Ga2SeTe2 (Cc), Cl_Se defect, substituted fraction x = 1/6
functional: HSE06
calculated largest eigenvalue gap in the neighborhood of the Fermi level: 1.082 eV
calculated E_gap (HOMO-LUMO): 0.000 eV
lab value: undoped Ga2SeTe2 (defect zincblende with ordered vacancy planes, F-43m): band gap 1.22 eV (optical transmission and reflectance)

rubidium manganese bromide Rb3Mn2Br7 (I4/mmm), (001) surface, 13.6 Å thick film
functional: LDA
remark: not the ground state
E_vac − E_CBM: 3.4 eV

TaRuCoZn (F-43m)
functional: PBEsol+DMFT
calculated band-gap energy: 0.0 eV

holmium thallium sulfide HoTlS2 (R-3m)
functional: PBEsol
remark: not the ground state
length of lattice vector a: 3.962 Å
cell parameter along the c axis: 21.83 Å
crystal density: 7.273 g/cc
average nearest-neighbour interatomic distance: 2.826 Å
shortest interatomic distance: 2.715 Å
lab value: a = 4.04, c = 22.46 Å (alpha-NaFeO2 type)

manganese iron fluoride MnFe2F8 (I-42m), (101) surface, 8.7 Å thick film
functional: r2SCAN
remark: not the ground state
E_vac − E_CBM: 7.4 eV

strontium gold fluoride SrAuF4 (I4/mcm), Au_i[0] defect, cell size N_atoms = 24
functional: PBEsol
N(E) within ~0.4 eV of EF: 0.290 states/eV per atom

ordered In0.8Ga0.2As (I-4), (100) surface, 19.0 Å thick film
functional: HSEsol
calculated lowest direct bandgap: 1.187 eV
lab value: In0.8Ga0.2As (alloy, zinc blende, F-43m): band gap 0.52 eV (film, 300 K, photoluminescence)

titanium manganese fluoride Ti2MnF9 (P-3m1), O_F defect (next to 1 Mn and 1 Ti), substituted fraction x = 1/27
functional: PBEsol
N(E) within ~0.4 eV of EF: 0.382 states/eV per atom
degree of spin polarisation around EF: 60.82 %
net spin magnetic moment per cell: 17 μ_B
largest local spin magnetic moment μ_spin: 4.272 μ_B